First-principles data

ordered Cs$_{0.5}$Na$_{0.5}$CdSb (space group P$\bar{3}$m1, No. 164); SevenNet-l3i5 (machine-learned potential); lowest ω$_{opt}$(Γ) (< 0 if imaginary): 36.18 1/cm
GeMn$_2$ (space group P6$_3$/mmc, No. 194), biaxially strained by -0.5% in the (0001) plane; rev-vdW-DF2; electronic density of states near the Fermi level (within about 0.2 eV): 0.966 states/eV per atom; spin polarization ratio near the Fermi energy: -20.87 %; largest local magnetic moment (spin contribution): 2.213 μ_B; strain energy per atom: 0.994 meV atom⁻¹; mean in-plane stress σ$_∥$ (positive = tensile): -2.156 GPa
Pb$_3$S$_2$SnTe$_2$ (space group P3m1, No. 156), pressurized to 6 GPa; HSE; electronic density of states near the Fermi level (within about 0.2 eV): 0.299 states/eV per atom
aluminium monoxycarbide (space group P$\bar{4}$m2, No. 115); PET-OMat-S (machine-learned potential); mean atomic volume: 11.3 Å^3/atom
silver aluminium telluride (space group R$\bar{3}$m, No. 166); LDA; mean atomic volume: 23.0 Å^3/atom [measured: AgAlTe2 (I-42d): volume 29.31 Å³/atom (diffraction)]
AlIr$_3$Ti$_2$ (space group P4/mmm, No. 123); r²SCAN; formation energy per atom: -1.01 eV/atom
ordered In$_{0.4}$Al$_{0.6}$P (space group I$\bar{4}$m2, No. 119); PBE0; calculated band gap E$_g$: 2.75 eV
In6PSb5 (space group P3m1); PET-MAD-S 1.6 (machine-learned potential) (remark: without LO-TO splitting); highest-frequency Γ mode without LO–TO splitting: 295 1/cm
CaRh$_2$Y (space group P4/mmm, No. 123); OFR2; formation energy per atom: -0.55 eV/atom
cinnabar-type HgSe (space group P3121); r²SCAN; mean atomic volume: 27.8 Å^3/atom [measured: HgSe (F-43m): volume 28.07 Å³/atom (diffraction)]
Cu$_2$MgSc (space group Fm$\bar{3}$m, No. 225); HSE; formation energy per atom: -0.21 eV/atom
ordered MoGe$_{0.5}$Sn$_{0.5}$ (space group R$\bar{3}$m, No. 166); GGA-PBEsol (remark: without LO-TO splitting); highest-frequency Γ mode without LO–TO splitting: 345 1/cm